Simulation summary

- Al6P2AsSb3 (P3m1), +1.5% biaxial strain in the (11-20) plane: optB88-vdW mean atomic volume 26.2 Å^3/atom
- LiScBaSSe₂ (Cmcm): PBEsol mean atomic volume 22.5 Å^3/atom
- MoP₂ (molybdenum diphosphide) (Cmc2₁), (100) biaxial strain, ε = +2%: PET-MAD-S 1.6 (machine-learned potential) mean atomic volume 15.2 Å^3/atom
- ScRbO₂ (I4̄2d), at a pressure of 3 GPa: SevenNet-0 (machine-learned potential) mean atomic volume 18.6 Å^3/atom [observed: ScRbO2 (P63/mmc) at ambient pressure: volume = 14.63 Å³/atom (diffraction)]
- Pd3Cu (P63/mmc): WC mean atomic volume 14.0 Å^3/atom
- Pt₅Ir (C2/m): BEEF-vdW mean atomic volume 15.7 Å^3/atom
- Al₂CdBa₂O₆ (C2/m): HSE06 mean atomic volume 15.7 Å^3/atom
- AuY₂O₂ (I4/mmm): PBEsol mean atomic volume 17.3 Å^3/atom
- ZnCdRb₂Sb₂ (P6̄m2): r2SCAN mean atomic volume 35.8 Å^3/atom
- ZrAuZn4 (P6/mmm), +1.6% biaxial strain in the (11-20) plane: HSE06 mean atomic volume 16.7 Å^3/atom
- ordered In₀.₂₅Al₀.₇₅Sb (P3m1): PBEsol mean atomic volume 30.6 Å^3/atom
- Hg3ZnSTe3 (R3m), +1.2% biaxial strain in the (11-20) plane: HISS mean atomic volume 30.9 Å^3/atom
- Y₂O₂Te (yttrium oxytelluride) (I4/mmm), (110) biaxial strain, ε = +1.6%: r2SCAN mean atomic volume 19.7 Å^3/atom
- AuNbTiHf (P4mm): WC mean atomic volume 17.8 Å^3/atom
- CuLuNO (P4/mmm): r2SCAN+rVV10 mean atomic volume 11.5 Å^3/atom
- NiCd₅O₆ (C2/m): HISS mean atomic volume 12.2 Å^3/atom
- SnZrSSe₃ (P3m1), at a pressure of 1 GPa: HSE06+D3 mean atomic volume 24.5 Å^3/atom
- LiGaSe2 (I-42d): WC mean atomic volume 23.4 Å^3/atom [observed: LiGaSe2 (Pna21): volume = 22.98 Å³/atom (diffraction)]
- Y2ScInN4 (P4/mmm), +1.5% biaxial strain in the (001) plane: HSE06 mean atomic volume 13.6 Å^3/atom
- SnInCo₂Fe₈ (I4/mmm): r2SCAN mean atomic volume 13.2 Å^3/atom
- Be2Ge2PBi2As (P1): r2SCAN mean atomic volume 22.9 Å^3/atom
- InPt₃ (Cmmm): HSEsol+SOC mean atomic volume 15.8 Å^3/atom [observed: InPt3 (Pm-3m): volume = 15.86 Å³/atom (diffraction)]
- LaSc (P6̄m2): PBEsol mean atomic volume 28.5 Å^3/atom
- ZnMn₄SSeTe₃ (Cm): r2SCAN (remark: not the ground state) mean atomic volume 28.0 Å^3/atom
- Cd₄S₂SeTe (I4̄): rSCAN mean atomic volume 28.5 Å^3/atom
- MoWN (P4/nmm): WC mean atomic volume 11.9 Å^3/atom
- TiSi₃C₄ (Amm2), under uniaxial strain of +2.25% in the [010] direction: GFN1-xTB (tight binding) mean atomic volume 11.4 Å^3/atom
- CuNi (Pm3̄m): PET-OMat-S (machine-learned potential) mean atomic volume 11.2 Å^3/atom
- GaCdZr₄ (I422): r2SCAN+SOC mean atomic volume 21.4 Å^3/atom
- ordered Mg₀.₇₅Zn₀.₂₅O (P3m1), under uniaxial strain of -2% in the [0001] direction: PET-MAD-S 1.6 (machine-learned potential) mean atomic volume 11.7 Å^3/atom
- CuYTe₂ (P3m1): HSE06 mean atomic volume 28.5 Å^3/atom
- TaGeSb (P4/nmm): r2SCAN mean atomic volume 19.1 Å^3/atom